Calculated properties

1. NaLiSe (F-43m): DFT (PBE) max. Γ phonon freq. (computed cell) 323.5 cm⁻¹, excess enthalpy over a mechanical mixture of Fm-3m Li2Se and Fm-3m Na2Se 62.41 meV atom⁻¹
2. GaS (P-6m2), sheet, 1 layer: r2SCAN+rVV10 IP 6.55 eV [observed: GaS (P63/mmc): ionisation energy = 6.5 eV (ultraviolet photoemission in ultrahigh vacuum)]
3. 2H beta-GaSe, Br_Se center, biaxial ε_∥ = +2.4% on (0001), doping level 1/16: PBE+D3(BJ) unit cell dimension a 3.868 Å, unit-cell parameter c 15.79 Å, average distance from the dopant site to its 3 nearest neighbors 2.678 Å, relative variation of the volume per atom -0.470 %
4. HfSiO4 (Cmmm): r2SCAN meta-GGA formation enthalpy -3.22 eV atom⁻¹ [observed: HfSiO4 (hafnon (zircon structure), I41/amd): formation enthalpy = -2050.6 kJ/mol (298 K, drop solution calorimetry)]
5. rock-salt TaC(001), 8.9 Å thick layer: DFT (PBE) (remark: doubtful: it includes the strain energy of another functional's geometry) E_surf 1.56 J m-2 [observed: TaC (phase not stated): mean surface energy = 1.29 J/m² (1373 K)]
6. ScIn3O6 (R3): HSE03 theoretical maximum bandgap in the neighbourhood of the Fermi energy 3.418 eV, theoretical ε(lowest unoccupied) − ε(highest occupied) 3.418 eV
7. TaVNbWO8 (Imm2): rev-vdW-DF2+U DOS within ~0.4 eV of E_F 0.294 states/eV per atom
8. orthorhombic tridymite (SiO2) (C222_1), (110) surface plane, 13.1 Å thick layer: HSE06@PBE IP 7.82 eV [observed: SiO2 (amorphous): ionisation energy = 9.4 eV]
9. MoSeTe (C2/m), nanosheet, 1L: PET-MAD-S 1.6+D3(BJ) (machine-learned potential) formation enthalpy -0.43 eV atom⁻¹
10. ZrNi5 (F-43m), Cu_Ni center (16-fold site), 1 out of 20: optB88-vdW (remark: doubtful: it includes the strain energy of another functional's geometry) ΔE_sub -0.24 eV
11. LaNiBP(100) (P4/nmm), 10.1 Å thick layer: DFT (PBEsol) ⟨d_NN⟩ 2.149 Å, z_max − z_min of the slab's atomic positions 8.659 Å, minimum nearest-neighbour distance 1.878 Å
12. Hf2P3I3 (Pm), nanosheet, 1L: PBE+D3(BJ) (remark: doubtful: the cells may differ in a second way, such as a distortion that only some of them made, so their differences needn't come from the stated change) ⟨d_NN⟩ 2.630 Å